| compound | space group | system | theory | result | experimental value |
|---|---|---|---|---|---|
| CsI3 | Pnma | - | PBEsol | lattice parameter a 10.84 Å; unit-cell edge length b 6.796 Å; c 10.10 Å | a = 11.09, b = 6.86, c = 9.98 Å (diffraction, on the paper's own axes) |
| ordered Cd0.75Zn0.25S0.75Se0.25 | R3m | - | r2SCAN | lattice parameter a 8.221 Å; c 10.13 Å | - |
| Li4AgInSn2 | R-3m | Pb substituting for Ag, 1 in 4 | PBEsol | lattice parameter a 4.693 Å; c 22.96 Å; average of the 8 shortest interatomic distances from the doping site 2.933 Å; per-atom volume change ΔV/V0 2.937 % | - |
| MnP-type IrSi | - | - | PBE | lattice parameter a 5.575 Å; unit-cell edge length b 3.275 Å; c 6.315 Å | a = 5.546 Å (powder, on the paper's own axes) |
| BaFe2PAs | I4mm | - | r2SCAN | lattice parameter a 3.847 Å; c 12.56 Å | - |
| ordered Ge0.25Si0.75O2 | Pmmm | - | PBE | lattice parameter a 2.746 Å; unit-cell edge length b 6.065 Å; c 6.097 Å; crystallographic density Dx 4.659 g cm⁻³; mean nearest-neighbour distance 1.798 Å; average bond length from Si to its 6 closest atoms 1.812 Å | - |
| InAlN2 | P3m1 | O substituting for N (next to 3 Al and 1 In), 1 in 18 | PBEsol | lattice parameter a 3.309 Å; c 5.484 Å; average of the 4 shortest interatomic distances from the doping site 2.109 Å; per-atom volume change ΔV/V0 0.748 % | - |
| Cd5STe4 | Cm | - | PBE | lattice parameter a 7.936 Å; unit-cell edge length b 4.591 Å; c 18.90 Å; crystallographic density Dx 5.380 g cm⁻³; mean nearest-neighbour distance 2.772 Å; average bond length from S to its 4 closest atoms 2.684 Å | - |
| zinc blende InN | - | indium-site germanium, 1 out of 16 | PBE | lattice parameter a 5.006 Å; average of the 4 shortest interatomic distances from the doping site 1.931 Å; per-atom volume change ΔV/V0 -1.601 % | - |
| Mo2SBr2 | Cmcm | - | r2SCAN+rVV10 | lattice parameter a 17.41 Å; unit-cell edge length b 6.620 Å; c 11.97 Å | a = 17.27, b = 6.58, c = 11.9 Å (single crystal, 297 K, single-crystal X-ray diffraction, on the paper's own axes) |
| rock-salt HfC | Fm-3m | P substituting for C, 1 in 16 | PBE | lattice parameter a 4.693 Å; average of the 6 shortest interatomic distances from the doping site 2.465 Å; per-atom volume change ΔV/V0 2.662 % | - |
| SrN2 | I4/mmm | - | PBE | lattice parameter a 3.850 Å; c 6.302 Å; crystallographic density Dx 4.110 g cm⁻³; mean nearest-neighbour distance 1.677 Å; minimum atomic pair distance r_min 1.254 Å | a = 3.805, c = 6.296 Å (298 K, powder X-ray diffraction) |
| NbWMo2Se8 | P-6m2 | selenium-site bismuth (site 4 of 4), 1 out of 24 | r2SCAN+D3(BJ) | lattice parameter a 3.349 Å; c 26.08 Å; average of the 3 shortest interatomic distances from the doping site 2.861 Å; per-atom volume change ΔV/V0 1.258 % | - |
| ordered In0.75Al0.25N | Pm | nitrogen-site carbon (next to 1 Al and 3 In), 1 out of 16 | r2SCAN | lattice parameter a 5.606 Å; unit-cell edge length b 3.437 Å; c 5.932 Å; average of the 4 shortest interatomic distances from the doping site 2.126 Å; per-atom volume change ΔV/V0 0.769 % | - |
| A15 Ta3Sb | - | antimony-site lead, 1 out of 8 | PBE | lattice parameter a 5.309 Å; average of the 12 shortest interatomic distances from the doping site 2.996 Å; per-atom volume change ΔV/V0 0.522 % | - |
| ordered Hf0.5Ti0.5O2 | P-421m | - | PBEsol | lattice parameter a 4.710 Å; c 6.163 Å; crystallographic density Dx 7.054 g cm⁻³; mean nearest-neighbour distance 1.969 Å; minimum atomic pair distance r_min 1.938 Å | Hf0.5Ti0.5O2 (Pbcn): density 7.21 g/cm³ |